First-principles data

Q: What does GW (G₀W₀@PBE) give for boron nitride [P-6m2] (biaxially strained by +4.5% in the (0001) plane)?
A: The calculated band gap is 5.56 eV.
Measurements on unstrained BN (P-6m2) find an optical gap of 6.04 eV (deep-UV cryogenic micro-photoluminescence of the exciton).

Q: What does DFT-PBEsol give for cubic barium tin oxide?
A: The calculated band gap is 0.69 eV.
In experiments on it, the band gap is 3.1 eV (perovskite).

Q: What does DFT-PBEsol give for monoclinic CuMnO2 (-0.75% axial strain in the [010] direction)?
A: The net moment is 1.00 μB per atom.

Task: estimate the PBEsol+D3(BJ) result for Cd4ZnSe5 [I-4m2].
Answer: energy of formation -0.48 eV per atom

Task: estimate the PW91 result for sodium orthoantimonate [P-43n] (biaxially strained by -1% in the (111) plane).
Answer: volume 15.8 Å³ per atom
In the lab, unstrained Na3SbO4 (P2/c) shows a volume of 12.21 Å³/atom (diffraction).

Task: estimate the DFT-PBEsol result for In2GaAlN4 (indium gallium aluminum nitride) [P3m1].
Answer: volume 13.4 Å³ per atom

Q: What does DFT-PBEsol give for MnFePd3Ni3 [Pmm2] (+2.4% uniaxial strain along [001], other dimensions held)?
A: The mean distance to the nearest neighbour is 2.588 Å, the shortest distance from Pd to its first shell of neighbours is 2.574 Å and the longest distance from Pd to its first shell of neighbours is 2.689 Å.

Q: What does DFT-PBEsol give for HfTa2WC4 (hafnium tantalum tungsten carbide) [R3m] (-3% equibiaxial strain in (0001), other strain components zero)?
A: The density of states within about 0.4 eV of the Fermi level is 0.288 states/eV per atom, the energy relative to the unstrained cell is 53.43 meV/atom and the mean in-plane stress, positive in tension is -27.21 GPa.

Task: estimate the RPBE result for CaPbZr2O6 (calcium lead zirconium oxide) [Amm2] (remark: doubtful).
Answer: mean electron mass 0.80 electron masses

Q: What does DFT-PBE give for strontium stannate [Imma] (+1.5% equibiaxial strain in (001), other strain components zero)?
A: The mean distance to the nearest neighbour is 2.187 Å, the shortest distance from Sn to its first shell of neighbours is 2.097 Å and the longest distance from Sn to its first shell of neighbours is 2.112 Å.

Q: What does DFT (LDA) give for NaTaSO2 [P4/mmm] (+2% biaxial strain in the (110) plane) (remark: doubtful)?
A: The hole mass (harmonic mean over directions) is 0.409 m_e.

Q: What does DFT-PBEsol give for double perovskite Cs2AgInF6 [Fm-3m] (remark: doubtful; without LO-TO splitting)?
A: The top optical phonon is 472 cm⁻¹.

Q: What does HSE06@PBE give for Ba2ZrSnO6 (barium zirconium tin oxide) [Fm-3m] (+3.6% shear deformation between [001] and [110])?
A: The calculated smallest direct gap is 6.051 eV.
Measurements on unstrained BaZr0.5Sn0.5O3 (alloy, Pm-3m) find a band gap of 4.2 eV (UV-vis diffuse reflectance at room temperature).

Task: estimate the DFT-PBEsol result for Na6MnTe4 (sodium manganese telluride) [P63mc] (collinear AFM, moments changing sign from one (0001) plane to the next).
Answer: net moment 0.00 μB per atom

Q: What does DFT-PBEsol give for Pb2ZrTiO6 [P4mm] (-1% uniaxial strain along [110])?
A: The mean transverse strain is 0.429 %.

Task: estimate the DFT-PBE result for WMoS4 (tungsten molybdenum sulfide) [P-3m1].
Answer: mean electron mass 0.65 electron masses